Computed values

With hybrid DFT (HSE06), we obtain for MgSbS2Cl (C2/m, #12) an average distance from Cl to its 2 nearest neighbors of 2.504 Å.

With MACE-MPA-0 (machine-learned potential), we obtain for SrMnSnSb (Cmcm, #63) (remark: doubtful: it relaxed to a cell whose proportions differ from the given one's by over 8%) a compression modulus of 46 GPa.

Calculations on A15 V3Ga (Pm-3n, #223) with LDA (VWN) yield a density of states N(E) averaged over approximately EF ± 0.2 eV of 1.875 states/eV per atom.

In the lab, unstrained TaCo2Al (Fm-3m) shows a saturation moment per atom of 0.375 μB. With M06-SX, we obtain for Heusler TaCo2Al (-0.75% biaxial strain in the (001) plane) a net magnetization of 0.50 μ_B/atom.